Computed values

1. Y2InGaN4 (R3m): hybrid DFT (HSE06) theoretical smallest direct gap 2.269 eV
2. MoO6W (P4mm, no. 99): revTPSS theoretical smallest direct gap 0.178 eV
3. beta-GaInO3: DFT-LDA theoretical smallest direct gap 1.142 eV; vs expt.: band gap = 3.3 eV (β-Ga2O3 type, approximate)
4. BaBeTe2 (R-3m): DFT-LDA theoretical smallest direct gap 0.930 eV
5. half-Heusler zirconium nickel tin, biaxial ε_∥ = +2%, (001) plane: GW (G0W0@PBE) theoretical smallest direct gap 1.540 eV; vs expt.: unstrained ZrNiSn (half-Heusler, F-43m): smallest direct gap = 1.0 eV (single crystal, optical reflectivity with Kramers-Kronig analysis)
6. MgO3Zn2 (P3m1, no. 156), biaxial ε_∥ = -2%, (0001) plane: HSE06@PBE theoretical smallest direct gap 3.096 eV; vs expt.: MgO3Zn2 (alloy, P63mc): band gap = 3.99 eV (film, optical transmission)
7. half-Heusler HfNiSi, biaxial ε_∥ = -1.5%, (001) plane: GW (G0W0@PBE) theoretical smallest direct gap 1.762 eV
8. CdSe2Zn (Pmc21, no. 26): HSE06@PBE theoretical smallest direct gap 1.623 eV; vs expt.: CdSe2Zn (alloy, F-43m): band gap = 2.1 eV (experimental value quoted from Adachi's 2009 compilation)
9. cubic rubidium lead iodide: PBEsol0 theoretical smallest direct gap 2.466 eV
10. BaClF (P4/nmm, no. 129), (001) in-plane biaxial strain of +2.25%, no out-of-plane cell relaxation: HSE06@PBE theoretical smallest direct gap 6.921 eV
11. MoSeS (P-3m1): hybrid DFT (HSE06) theoretical smallest direct gap 2.170 eV
12. AgAuHgSe4Si (I-4, no. 82): PBEsol0 (remark: doubtful: the run may have ended in a false, metastable or unconverged electronic or spin state) theoretical smallest direct gap 0.361 eV